First-principles data

Calculations on Cu4TiTeS3 in Cm with r²SCAN yield a highest Γ-point phonon frequency of the simulation cell of 445.6 1/cm and an enthalpy of mixing ΔH_mix from the I-42m end members Cu4TiS4 and Cu4TiTe4 of 18.97 meV atom⁻¹.
With WC, we obtain for tetragonal Pb6CdTe7 in I4/mmm (remark: doubtful: it includes the strain energy of another functional's geometry) a formation enthalpy of -0.34 eV/atom.
With r²SCAN, we obtain for trigonal GeSi2 in P-3m1 (+1.5% equibiaxial strain in (0001)) a lattice parameter a of 3.954 Å, a lattice constant c of 9.483 Å, a density of 3.331 g/cm³, a mean nearest-neighbour (NN) spacing of 2.384 Å, a smallest first-neighbour distance of germanium of 2.409 Å and a maximum distance from Ge to its first-shell neighbors of 2.416 Å.
With PBEsol, we obtain for CsKBrI in R3m an average electron effective mass of 0.35 mₑ.
With HSE06, we obtain for orthorhombic InAl2GaP2Bi2 in Amm2 a calculated VBM–CBM gap of 0.00 eV.
With WC, we obtain for monoclinic PtNiCuAl2 in Cm a N(E) within ~0.4 eV of EF of 0.451 states/eV per atom.
Calculations on orthorhombic Al3BP3As in Pmm2 with PBEsol yield a calculated min. direct gap of 0.454 eV.
With r²SCAN, we obtain for In2PbI6 in R3 a static dielectric constant κ of 15.1.
When unstrained Si (Ia-3) is measured, the volume is 18.26 Å³/atom (diffraction). Calculations on silicon-III (+1.5% equibiaxial strain in (110)) with PET-OMat-S (machine-learned potential) yield a volume of 18.8 A^3/atom.
Calculations on orthorhombic ZnAsI in Cmcm with rVV10 yield a softest optical mode frequency at q = 0 (negative if unstable) of 27.01 1/cm.
Calculations on orthorhombic Sr6SiGeO2 in Imm2 (2 GPa) with PBEsol yield a softest optical mode frequency at q = 0 (negative if unstable) of 13.54 1/cm.
With HSE06, we obtain for CaRhNiSi2 in I-4m2 a bulk elastic modulus of 122 GPa.
Calculations on Zr2PtPd in Cmmm with r²SCAN yield a formation enthalpy of -0.82 eV/atom.
With r²SCAN, we obtain for orthorhombic BaBiS3 in Imma a N(E) within ~0.2 eV of EF of 0.489 states/eV per atom.
Calculations on hexagonal KAgTe in P-6m2 with r²SCAN (remark: without LO-TO splitting) yield an ω_max(Γ) of 139 1/cm.
With HSE06, we obtain for tetragonal ZrCuAg2 in I4/mmm a N(E) within ~0.2 eV of EF of 0.440 states/eV per atom and a ⟨vF⟩ of 4.959 10⁵ m/s.